How well do first-principles methods describe yttrium aluminum garnet (Y3Al5O12)?

### Electronic dielectric constant
| source | value | notes |
|---|---|---|
| experiment | 3.5 | garnet |
| r2SCAN with independent particles and HSE06's gap, on the r2SCAN structure | 3.21 | calculated |
| DFT (r2SCAN) | 3.4 | calculated |
| DFT (PBE) | 3.63 | calculated |
| revPBE+D3 | 3.61 | calculated |
| RPBE | 3.62 | calculated |
| DFT (PBEsol) | 3.67 | calculated |
| PBE+D3 | 3.63 | calculated |
| DFT (LDA) | 3.65 | calculated |
| HSEsol | 3.32 | calculated |
| PBE0 | 3.29 | calculated |
| r2SCAN with independent particles and G0W0's gap, on the r2SCAN structure | 3.03 | calculated |
| r2SCANh | 3.3 | calculated |
| hybrid DFT (HSE06) | 3.3 | calculated |
| B3LYP | 3.26 | calculated |

### Static dielectric constant
| source | value | notes |
|---|---|---|
| experiment | 10.6 | 300 K, whispering-gallery modes |
| BLYP | 12.9 | calculated |
| DFT (LDA) | 11.1 | calculated |
| DFT (r2SCAN) | 11.1 | calculated |
| PBE+D3 | 11.8 | calculated |
| r2SCAN+rVV10 | 10.9 | calculated |
| B3LYP | 11.6 | calculated |
| HSE06+D3 | 10.5 | calculated |
| r2SCANh | 10.8 | calculated |
| DFT (PBE) | 12.5 | calculated |
| DFT (PBEsol) | 11.7 | calculated |
| HSEsol | 10.7 | calculated |
| PBE0 | 11.1 | calculated |
| hybrid DFT (HSE06) | 11.2 | calculated |
| revPBE+D3 | 11.7 | calculated |

### Lattice thermal conductivity at 300 K
| source | value | notes |
|---|---|---|
| experiment | 10 W/(m K) | thermal conductivity, YAG |
| experiment | 11 W/(m K) | thermal conductivity, 295 K |
| Boltzmann equation in r2SCAN | 9.6 W/(m K) | calculated |
| DFT (r2SCAN) | 9.6 W/(m K) | calculated |